{"formula": "WTiHf2Si8", "sg": "C222, no. 21", "case": "+2.25% shear strain between [001] and [100]", "xc": "PBE", "N(E) within ~0.4 eV of EF [states/eV per atom]": 0.305, "strain-induced change in total energy [meV atom⁻¹]": 2.603, "τ_shear [GPa]": 2.504}
{"formula": "ordered W0.5Mo0.5O2", "sg": "P-6m2, no. 187", "case": "+1% uniaxial strain along [1-100], other dimensions held", "xc": "PBEsol", "calculated direct band gap [eV]": 1.197}
{"formula": "A15 Mo3Ge", "sg": "Pm-3n, no. 223", "case": "on the lattice of Mo3Si", "xc": "r²SCAN", "average nearest-neighbor distance [Å]": 2.518, "average distance from the Ge site to its 12 nearest neighbors [Å]": 2.734}
{"formula": "Al4Te2SeS", "sg": "P3m1", "case": "+1% uniaxial strain along [1-100]", "xc": "PBE+D3(BJ)", "direction-averaged hole mass mh (harmonic mean) [m0]": 0.375, "strain-induced change in total energy [meV atom⁻¹]": 0.594, "uniaxial stress σ (positive in tension) [GPa]": 0.750}
{"formula": "NiPdIr2Si4", "sg": "Pm, no. 6", "xc": "MACE-MPA-0 (machine-learned potential)", "Voigt–Reuss–Hill shear modulus [GPa]": 75.73, "Hill-averaged Young's modulus [GPa]": 198.3, "Voigt-Reuss-Hill Poisson ratio ν_VRH": 0.309, "polycrystalline longitudinal elastic wave velocity vl [km s⁻¹]": 5.295, "speed of sound (shear waves, polycrystal) [km s⁻¹]": 2.781, "elastic-constant Debye temperature TD [K]": 383.9}
{"formula": "Cd2CaP2", "sg": "P-3m1, no. 164", "xc": "PET-MAD-S 1.6 (machine-learned potential)", "bulk modulus [GPa]": 59}
{"formula": "WTiZnO6", "sg": "Cm, no. 8", "case": "+2% uniaxial strain along [100], other dimensions held", "xc": "LDA", "strain-induced change in total energy [meV atom⁻¹]": 2.675, "uniaxial stress σ (positive in tension) [GPa]": 4.142}
{"formula": "MgZn3O4", "sg": "P3m1", "case": "-1.5% biaxial strain in the (0001) plane", "xc": "PET-MAD-S 1.6 (machine-learned potential)", "strain-induced change in total energy [meV atom⁻¹]": 3.734, "mean in-plane stress σ∥ (positive = tensile) [GPa]": -3.428}
{"formula": "Fe3SeO6", "sg": "R3, no. 146", "case": "on the lattice of Fe3SO6", "xc": "rSCAN", "net spin moment [μB per atom]": 0.4}
{"formula": "Si4C", "sg": "C2/m, no. 12", "xc": "TPSS", "calculated bandgap energy [eV]": 0.0, "measured": "Si0.8C0.2 (alloy, amorphous): band gap = 2.0 eV (film, plasma-deposited from SiH4 and C2H4)"}
{"formula": "Al2YLuO6", "sg": "P4/mmm, no. 123", "case": "at 6 GPa", "xc": "PBE", "calculated bandgap energy [eV]": 3.0}
{"formula": "ordered Ga0.2Al0.8As", "sg": "Cm, no. 8", "case": "-3% uniaxial strain along [001], other dimensions held", "xc": "PBEsol", "remark": "doubtful", "CBM effective mass [m0]": 0.31}
{"formula": "Al2NiCo", "sg": "R3m, no. 160", "xc": "PET-OMat-S (machine-learned potential)", "C44 [GPa]": 62.75, "Voigt-Reuss-Hill Poisson ratio ν_VRH": 0.310, "polycrystalline longitudinal elastic wave velocity vl [km s⁻¹]": 6.055, "speed of sound (shear waves, polycrystal) [km s⁻¹]": 3.177, "elastic-constant Debye temperature TD [K]": 451.8}
{"formula": "Sc2SeTe2", "sg": "R3m, no. 160", "xc": "PBE+D3(BJ)", "bulk modulus [GPa]": 36}
{"formula": "Cd2Pb3MgO6", "sg": "P4mm, no. 99", "case": "at 3 GPa", "xc": "LDA", "remark": "doubtful", "CBM effective mass [m0]": 2.62}
{"formula": "Pb5C3", "sg": "Pmm2, no. 25", "xc": "PET-MAD-S 1.6 (machine-learned potential)", "bulk modulus [GPa]": 57}
{"formula": "tetragonal Ruddlesden-Popper Hf2Sr3O7", "case": "+1.2% uniaxial strain along [110]", "xc": "CHGNet 0.3.0 (machine-learned potential)", "cell volume per atom [A^3/atom]": 15}
{"formula": "chalcopyrite silver gallium selenide", "case": "+4.5% biaxial strain in the (001) plane", "xc": "PBEsol", "cell length a [Å]": 6.191, "lattice constant c [Å]": 10.38, "crystallographic density Dx [g cm⁻³]": 5.604, "average nearest-neighbor distance [Å]": 2.498, "minimum first-shell coordination distance d_min of Ag [Å]": 2.647, "maximum distance from Ag to its first-shell neighbors [Å]": 2.647, "measured": "unstrained AgGaSe2 (I-42d): density = 5.76 g/cm³; unstrained AgGaSe2 (chalcopyrite, I-42d): a = 5.985, c = 10.9 Å (298 K)"}
{"formula": "Cd3ZnS3Se", "sg": "Pm", "case": "+0.75% uniaxial strain along [010]", "xc": "LDA", "CBM effective mass [m0]": 0.12}
{"formula": "L12 trinickel silicide", "xc": "LAK", "cell volume per atom [A^3/atom]": 11}
{"formula": "cubic lithium niobate", "xc": "PET-OMat-S (machine-learned potential)", "cell volume per atom [A^3/atom]": 13, "measured": "LiNbO3 (R3c): volume = 10.61 Å³/atom (293 K, diffraction)"}
{"formula": "CsRbClI", "sg": "P4mm", "xc": "r²SCAN", "remark": "doubtful", "direction-averaged hole mass mh (harmonic mean) [m0]": 1.305}
{"formula": "CdSnO2", "sg": "Cm, no. 8", "case": "on the lattice of SnGeO2", "xc": "PBE0@PBE", "calculated direct band gap [eV]": 3.088}
{"formula": "PbCd2F6", "sg": "I4/mmm", "xc": "PET-MAD-S 1.6 (machine-learned potential)", "cell volume per atom [A^3/atom]": 14}
{"formula": "B1 niobium carbide", "xc": "r²SCAN", "N(E) within ~0.2 eV of EF [states/eV per atom]": 0.363, "mean Fermi speed [10⁵ m/s]": 8.250, "Voigt–Reuss–Hill shear modulus [GPa]": 203.8, "Hill-averaged Young's modulus [GPa]": 501.8, "C11 [GPa]": 661.3, "C12 [GPa]": 135.7, "measured": "shear modulus = 188 GPa (B1, 300 K), Young's modulus = 580 GPa, C11 = 620 GPa (rock salt, single crystal), C12 = 200 GPa (rock salt, single crystal)"}
{"formula": "ordered Sc0.5Al0.5N", "sg": "R-3m, no. 166", "case": "-1% biaxial strain in the (0001) plane", "xc": "CHGNet 0.3.0+D3(BJ) (machine-learned potential)", "strain-induced change in total energy [meV atom⁻¹]": 3.006, "mean in-plane stress σ∥ (positive = tensile) [GPa]": -5.529}
{"formula": "AlBNSb", "sg": "R3m, no. 160", "xc": "PET-OMat-S (machine-learned potential)", "enthalpy of formation [eV/atom]": -0.2}
{"formula": "MgZn5Se3Te3", "sg": "P3m1", "case": "+2.25% shear strain between [11-20] and [0001]", "xc": "CHGNet 0.3.0 (machine-learned potential)", "lowest optical phonon frequency at Γ (imaginary shown as negative) [cm-1]": 14.81}
{"formula": "ordered NiP0.5As0.5", "sg": "C2/m, no. 12", "case": "+1.6% biaxial strain in the (100) plane", "xc": "PBEsol", "calculated bandgap energy [eV]": 0.0}
{"formula": "Ga3NPAs", "sg": "Imm2, no. 44", "xc": "PBEsol", "cell volume per atom [A^3/atom]": 18}
{"formula": "ordered Sc0.5Ga0.5N", "sg": "R-3m, no. 166", "case": "+1% biaxial strain in the (10-10) plane", "xc": "PBE", "lowest optical phonon frequency at Γ (imaginary shown as negative) [cm-1]": 102.1, "⟨ε∞⟩": 9.151, "static refractive index n(0) averaged over directions": 3.025}
{"formula": "SiIn", "sg": "I-4m2", "xc": "LDA", "N(E) within ~0.2 eV of EF [states/eV per atom]": 0.467, "mean Fermi speed [10⁵ m/s]": 10.51}